Simulation summary

Compound & Symmetry & Case & Functional & Remark & Result & measured \\
\hline
Cs & Im-3m & - & GGA-PBE & - & bulk modulus 8 GPa & bulk modulus = 2 GPa (300 K) \\
Mg3CdHg5Zn3S12 & #157 & - & DFT-LDA & doubtful: it includes the strain energy of another functional's geometry & formation energy -0.7 eV/atom & - \\
BiSbTe2Se & R3m & sheet, 1 layer & HSE06@PBE & doubtful & electron affinity 4.5 eV & - \\
Co3RuSi8 & Pm-3m & - & GGA-PBEsol & - & density 5.321 g/cm³; mean distance to the nearest neighbour 2.320 Å; lattice constant a 5.393 Å; mean distance from Co to its 8 nearest neighbours 2.312 Å; mean distance from Ru to its 8 nearest neighbours 2.409 Å & - \\
PtNiSn2 & #58 & (0 1 0)-oriented surface, d_slab = 7.1 Å & GGA-PBE & - & work function 4.3 eV & - \\
SbVSe4 & #187 & Mo(V), substituted fraction x = 1/4 & PBE+D3(BJ) & - & density of states within about 0.4 eV of the Fermi level 0.539 states/eV per atom; spin polarisation near the Fermi level -11.61 %; net spin moment of the cell 2.068 μB; largest spin moment on one atom 0.682 μB & - \\
ZrPt2Se6 & #164 & - & DFT-LDA & - & density of states within about 0.4 eV of the Fermi level 0.179 states/eV per atom & - \\
ZnSiCS & - & 2D sheet & PBE+D3(BJ) & doubtful & work function 3.9 eV & - \\
4H-Ge & - & V(Ge)^{0} (site 1 of 2), biaxially strained by -3% in the (0001) plane, supercell of 32 atoms, pure-element chemical potentials & GGA-PBE & doubtful & formation energy 1.6 eV & - \\
CNH6F & #160 & - & PBE+D3(BJ) & - & lattice constant a 4.388 Å; lattice constant c 13.41 Å; density 1.137 g/cm³; mean distance to the nearest neighbour 1.135 Å; mean spacing of the layers 4.472 Å & - \\
wüstite (FeO) & - & - & PW91 & - & density of states within about 0.4 eV of the Fermi level 0.757 states/eV per atom; spin polarisation near the Fermi level -88.95 %; largest spin moment on one atom 3.542 μB & ordered moment = 4.03 μB (for Fe, for the composition Fe₀.₉₉O, at 8 K, by neutron diffraction, on a powder) \\
alpha-Rh2As & - & Sb(As), doped with 12.5% antimony & r²SCAN & - & density of states within about 0.4 eV of the Fermi level 0.378 states/eV per atom & - \\